When LiTiRhGe (F-43m) is calculated with DFT (PBEsol), the polycrystalline shear modulus in the Voigt-Reuss-Hill approximation is 77.49 GPa, the Hill Young's modulus EH is 199.5 GPa, the second-order elastic constant C11 is 211.5 GPa, the second-order elastic constant C12 is 128.3 GPa and the second-order elastic constant C44 is 117.5 GPa.
When monoclinic Co5Si (P2/m) is calculated with r2SCAN+rVV10, the magnetic moment per atom is 1.35 μB/atom.
We ran DFT (PBEsol) on MoSn2 (I4/mcm) and found that its electrical resistivity at 300 K is 22.9 μΩ-cm.
As measured, Pb3O4 (P42/mbc) has a volume of 18.20 Å³/atom (293 K, diffraction). When orthorhombic lead(II,IV) oxide (Pbam) is calculated with AM05, the mean atomic volume is 16.9 Å³/atom.
We ran SevenNet-0 (machine-learned potential) on BeCdZn2O4 (R3m) and found that its lowest zone-centre optic mode frequency (negative when imaginary) is 43.59 1/cm.
We ran EAM (force field) on monoclinic CuAuAg4 (C2/m) and found that its mean atomic volume is 16.2 Å³/atom.
We ran PET-OMat-S (machine-learned potential) on tetragonal InBSb2 (P-4m2) (+2% uniaxial strain along [100]) and found that its E_strained − E_unstrained is 1.814 meV/atom and its uniaxial stress (tension positive) is 1.169 GPa.
We ran DFT (r2SCAN) on LuPd2Ge2 (I4/mmm) and found that its formation enthalpy is -0.75 eV atom⁻¹.
When rhombohedral copper(III) fluoride (R-3c) is calculated with PBEsol+DMFT, the max. long-lived d moment (PM state) is 1.782 μ_B and the highest instantaneous on-site magnetic moment of the d electrons is 1.833 μ_B.
We ran hybrid DFT (HSE06) on tetragonal MgGa2Te4 (I-4) and found that its theoretical minimum direct band gap is 2.342 eV.
When NaAgTe (Cmme) is calculated with DFT (PBEsol), the theoretical energy band gap is 1.77 eV.
When NiCu4Sn (F-43m) is calculated with HSEsol (remark: without LO-TO splitting), the top zone-centre optical mode is 364 1/cm.
When monoclinic ZnPSeS2 (C2/m) is calculated with PET-OMAD-S+D3(BJ) (machine-learned potential), the polycrystalline shear modulus in the Voigt-Reuss-Hill approximation is 27.86 GPa, the Hill Young's modulus EH is 68.61 GPa and the Poisson's ratio (Voigt–Reuss–Hill average) is 0.231.
When rock-salt magnesium selenide (Fm-3m) (+4.5% biaxial strain in the (110) plane, other dimensions held) is calculated with DFT (PBEsol), the static εr is 29.5.
When cubic Sr6HfO8 (Fm-3m) is calculated with DFT (r2SCAN), the formation enthalpy is -3.18 eV atom⁻¹.
Experiment gives BaSe3 (P-421m) a volume of 28.15 Å³/atom (diffraction). When orthorhombic barium triselenide (Cmcm) is calculated with DFT (PBEsol), the mean atomic volume is 32.1 Å³/atom.
Experiment gives Ti3Cu4 (I4/mmm) an ordered moment of 0.17 μB (single crystal, for Ti, 5 K, single-crystal neutron diffraction). We ran HISS on Ti3Cu4 (I4/mmm) and found that its average DOS within approximately ±0.2 eV of the Fermi level is 0.305 states/eV per atom, its electron spin polarization in an energy window around EF is 4.88 % and its largest on-site spin moment is 0.693 μ_B.
We ran PET-OMat-S (machine-learned potential) on BaLa (P-6m2) and found that its lowest zone-centre optic mode frequency (negative when imaginary) is 40.19 1/cm.
We ran MS-B86bl on Zr4Ta3TiGe4 (I-42m) and found that its formation enthalpy is -0.72 eV atom⁻¹.
We ran DFT (PBEsol) on La2AuSi3 (P-6m2) and found that its in-plane ρλ product is 13.16 10⁻¹⁶ Ω m², its ρλ figure of merit for c-axis transport is 48.34 10⁻¹⁶ Ω m², its Poisson's ratio (Voigt–Reuss–Hill average) is 0.306, its vL (polycrystal) is 4.595 km/s, its transverse wave speed cT in a polycrystalline solid is 2.429 km/s and its Debye temperature derived from elastic moduli is 289.1 K.
When cubic VGaF3 (Pm-3m) is calculated with PBEsol+SOC, the largest on-site spin moment is 2.564 μ_B and the max. abs. orbital moment on a single atom is 0.045 μ_B.
Experimentally, Fe3O4 (Fd-3m) at ambient pressure has a volume of 10.56 Å³/atom (diffraction). When inverse spinel ferroferric oxide (at 20 GPa) is calculated with hybrid DFT (HSE06), the mean atomic volume is 9.9 Å³/atom.
We ran HISS on orthorhombic NbAsS (Immm) (remark: doubtful: it relaxed to a cell whose proportions differ from the given one's by over 8%) and found that its lowest zone-centre optic mode frequency (negative when imaginary) is 129.9 1/cm.
We ran PET-OMAD-S (machine-learned potential) on tetragonal SrCaAg2 (P4/mmm) and found that its lowest zone-centre optic mode frequency (negative when imaginary) is 66.36 1/cm.
Measurements on Cs2PbCl2I2 (I4/mmm) find an optical gap of 3.01 eV (diffuse reflectance). When Ruddlesden–Popper Cs2PbCl2I2 is calculated with hybrid DFT (HSE06), the theoretical energy band gap is 3.15 eV.
When cubic Hf3TiC4 (Pm-3m) is calculated with DFT (PBEsol), the lowest zone-centre optic mode frequency (negative when imaginary) is 154.9 1/cm, the λ is 0.208 and the electron mean free path at room temperature is 17.92 nm.
We ran DFT (PBEsol) on orthorhombic Sr2Y2LiAgSe6 (Amm2) (remark: without LO-TO splitting) and found that its top zone-centre optical mode is 399 1/cm.
We ran HSE12s on rhombohedral AgGePSe (R3m) and found that its mean atomic volume is 23.0 Å³/atom.
Experimentally, unstrained AgCl (Fm-3m) has a volume of 21.33 Å³/atom (diffraction). When rock-salt silver chloride (-1.6% uniaxial strain along [111]) is calculated with DFT (r2SCAN), the mean atomic volume is 21.3 Å³/atom.
When monoclinic Cd2HfO4 (C2/m) is calculated with AM05, the mean atomic volume is 13.5 Å³/atom.
We ran DFT (PBEsol) on cubic Sr3GaO (Pm-3m) and found that its average DOS within approximately ±0.2 eV of the Fermi level is 1.023 states/eV per atom, its polycrystalline shear modulus in the Voigt-Reuss-Hill approximation is 19.86 GPa, its Hill Young's modulus EH is 51.59 GPa, its second-order elastic constant C11 is 56.16 GPa, its second-order elastic constant C12 is 35.97 GPa and its second-order elastic constant C44 is 31.17 GPa.
We ran PET-OMat-S (machine-learned potential) on monoclinic lanthanum diselenide (C2/m) (remark: without LO-TO splitting) and found that its top zone-centre optical mode is 209 1/cm.